Formula & Space group & Case & Theory & Computed band gap [eV] & experiment \\
\hline
Ta$_2$Te & P4/nmm, No. 129 & - & HSE06+D3(BJ) & 0.0 & - \\
ZrYAs$_2$ & R$\bar{3}$m, No. 166 & on the lattice of YZrP2 & LDA (VWN) & 0.0 & - \\
antiferrodistortive strontium titanate & - & +1.2% shear strain between [110] and [001] & HSE06 & 3.4 & unstrained SrTiO3 (perovskite, I4/mcm): band gap = 3.26 eV (single crystal, 3 K, optical absorption) \\
VNbN$_2$ & P$\bar{6}$, No. 174 & - & rev-vdW-DF2 & 0.0 & - \\